{"formula": "rhombohedral Co1 Fe2 Ni4", "sg": "R3m", "xc": "GGA-PBEsol", "lattice constant a [Å]": 2.458, "lattice constant c [Å]": 42.49}
{"formula": "monoclinic Cu6 Ga5 Sc3", "sg": "C2/m", "xc": "r2SCAN meta-GGA", "lattice constant a [Å]": 12.56, "lattice constant b [Å]": 8.588, "lattice constant c [Å]": 4.153}
{"formula": "CoPSe", "sg": "Pbca", "xc": "HSE06 hybrid DFT", "lattice constant a [Å]": 5.559, "lattice constant b [Å]": 5.636, "lattice constant c [Å]": 11.15, "density [g/cm³]": 6.422, "mean distance to the nearest neighbour [Å]": 2.240, "mean distance from Se to its 4 nearest neighbours [Å]": 2.369, "experimental value": "a = 5.548, b = 5.659, c = 11.185 Å (cell quoted from ICSD 624624, on the paper's own axes), density = 6.39 g/cm³ (pararammelsbergite type, 298 K, X-ray density)"}
{"formula": "hexagonal Sc5 Si3", "sg": "P63/mcm", "case": "Gd at the Sc position (Gd_Sc) (8-fold site), 1-in-20 replacement", "xc": "GGA-PBEsol", "lattice constant a [Å]": 7.855, "lattice constant c [Å]": 5.801, "mean distance from the doped site to its 8 nearest neighbours [Å]": 2.905, "change in volume per atom [%]": 1.603}
{"formula": "orthorhombic In1 S1", "sg": "Pnnm", "case": "Sb at the In position (Sb_In), 1-in-16 replacement", "xc": "r2SCAN meta-GGA", "lattice constant a [Å]": 4.469, "lattice constant b [Å]": 11.05, "lattice constant c [Å]": 3.967, "mean distance from the doped site to its 4 nearest neighbours [Å]": 2.677, "change in volume per atom [%]": -1.366}
{"formula": "hexagonal In1 N3 Sc4", "sg": "P63/mmc", "xc": "r2SCAN meta-GGA", "lattice constant a [Å]": 3.224, "lattice constant c [Å]": 25.21}
{"formula": "delafossite CuAlO2", "sg": "R-3m", "case": "Pt at the Al position (Pt_Al), 1-in-16 replacement", "xc": "r2SCAN meta-GGA", "lattice constant a [Å]": 2.869, "lattice constant c [Å]": 16.97, "mean distance from the doped site to its 6 nearest neighbours [Å]": 2.098, "change in volume per atom [%]": 1.826}
{"formula": "NbRh", "sg": "P2/m", "case": "Co substituting for Rh (site 2 of 2), 1 in 12", "xc": "r2SCAN meta-GGA", "lattice constant a [Å]": 4.851, "lattice constant b [Å]": 2.831, "lattice constant c [Å]": 7.016, "mean distance from the doped site to its 12 nearest neighbours [Å]": 2.754, "change in volume per atom [%]": -0.743}